Crystal, Symmetry, System, Theory, Remark, Result, observed
GaCoSc2(110), "Fm-3m, #225", film 9.0 angstroms in thickness, r2SCAN, not the ground state, net magnetic moment μ 0.15 Bohr magnetons per atom, -
MnAuCuAl, F-43m, -, PBEsol, -, a 6.092 angstrom; density 10.06 g/cm3; average nearest-neighbor distance 2.638 angstrom; average distance between Au and its 8 nearest neighbours 2.638 angstrom, -
SnLa3Sb2, "Immm, #71", "neutral antisite Sn on the Sb sublattice, 30-atom host supercell, chemical potentials taken from the elemental phases", SOGGA, doubtful: it includes the strain energy of another functional's geometry, formation energy E_f 1.27 eV, -
ReMo2S5Te, "Cm, #8", "Bi on the Te site, 1/4 substitution", MS-PBEl, -, N(E) within ~0.4 eV of EF 0.263 states/eV per atom, -
AuLaAsH(11-20), "P3m1, #156", film 13.0 angstroms in thickness, HSE06, -, ionization potential (IP) 4.21 eV, -
TiAl3-type Pt3V, -, -, r2SCAN, -, a 3.861 angstrom; unit-cell parameter c 7.904 angstrom, "a = 3.861, c = 7.824 Å (diffraction)"
L12 Fe3Ga, Pm-3m, "Pt substituting for Fe, 8.33% Pt", PBEsol, -, N(E) within ~0.4 eV of EF 0.674 states/eV per atom; degree of spin polarisation around EF -36.35 %; M_tot per cell 25.96 Bohr magnetons; maximum local spin moment 2.440 Bohr magnetons, -
SnAl4La2Si3, "Amm2, #38", -, PBEsol, -, density 4.838 g/cm3; average nearest-neighbor distance 2.664 angstrom; a 5.964 angstrom; lattice parameter b 5.972 angstrom; unit-cell parameter c 11.35 angstrom; average distance between Si and its 5 nearest neighbours 2.570 angstrom, -
InB4PSb4, I-4, "neutral In interstitial, 30-atom cell, from the pure elements", PBEsol, -, formation energy E_f 4.20 eV, -
CdGeTeO6(11-20), "P312, #149", film 7.6 angstroms in thickness, HISS, -, electron affinity 5.81 eV, -
MgZr2Pt, -, "(110) film, about 12 Å thick", v2-sregTM, -, work function Φ 3.94 eV, -
HfTe5, "Cm, #8", -, rVV10, without LO-TO splitting, ω_max(Γ) 169 cm⁻¹, -
Pt2S3Se, -, "Te substituting for S (site 1 of 3) in a sheet, 8.33% Te", HSEsol, doubtful, electron affinity 4.17 eV, -
CdNaRbO2, "C2/c, #15", -, PBEsol, -, bulk modulus K 50 GPa, -
Cu4BaP2, "C2/m, #12", "As on the P site, 1/10 substitution", r2SCAN, -, a 3.968 angstrom; lattice parameter b 15.23 angstrom; unit-cell parameter c 4.034 angstrom; average bond length at the dopant site (4 nearest neighbors) 2.390 angstrom; lattice volume change on a per-atom basis 0.673 %, -
Nb4Ta2C3, "Cm, #8", "neutral Ta vacancy (site 2 of 2), simulation box of 27 atoms", rev-vdW-DF2, -, N(E) within ~0.4 eV of EF 0.530 states/eV per atom, -
Ti4Pb2O9F2, "C2/m, #12", "neutral F vacancy, 34-atom host supercell, chemical potentials taken from the elemental phases", SevenNet-0 (machine-learned potential), -, formation energy E_f 3.92 eV, -
CuIn4AlO8, F-43m, "neutral O vacancy (next to 1 Cu and 3 In), 28-atom cell", r2SCAN, -, average nearest-neighbor outward relaxation at the defect site -0.211 angstrom; greatest distance moved by any host atom 0.881 angstrom, -
Bi4Mg2SrBa, "I4mm, #107", "As on the Bi site (site 2 of 3), 1/20 substitution", vdW-DF, doubtful: it includes the strain energy of another functional's geometry, substitutional energy -0.60 eV, -
InAg2Sr2, -, "(101)-oriented slab, ~9 Å thick, indexed on the ordered crystal's axes, outermost Sr replaced by Ba", PBEsol, -, average nearest-neighbor distance 2.934 angstrom; geometric thickness (center to center of the outermost atoms) 9.253 angstrom; substituent–host nearest-neighbor distance in the film 3.071 angstrom, -
Ba2Au5Ge3, P-4m2, "neutral Au-on-Ge antisite (4-fold site), 30-atom cell", PBEsol, -, N(E) within ~0.4 eV of EF 0.372 states/eV per atom, -
SmOF(100), "Pnma, #62", film 6.1 angstroms in thickness, PBEsol, -, average nearest-neighbor distance 2.233 angstrom; vertical distance between the film's topmost and bottommost nuclei 7.549 angstrom; shortest interatomic distance 2.163 angstrom, -
InAlPSb, R3m, "Mg substituting for In (next to 4 Sb), 1 in 8", r2SCAN+D3(BJ), "doubtful: the moment doesn't fit the electron count, so bands are partly filled on this k-mesh", M_tot per cell 0.555 Bohr magnetons; maximum local spin moment 0.043 Bohr magnetons, -
TaTiSi, P4/mbm, -, PBEsol, -, formation energy from the elements -0.70 eV per atom, -